* GdTaO4 [P2_1/c, monoclinic]: DFT (r2SCAN) magnetic moment 0.00 μB/atom; vs experiment: GdTaO4 (C2/c): saturation moment per atom = 1.147 μB (powder, saturating magnetisation at 2 K and 9 T)